DFT results

We ran PBEsol on spinel CuIn5S8 (remark: doubtful: the gap is so narrow that the bands may be crossed or inverted) and found that its calculated VBM–CBM gap is 0.08 eV. Experiment gives CuIn5S8 (alloy, Fd-3m) a band gap of 1.28 eV (300 K, photoresponse edge of a surface barrier).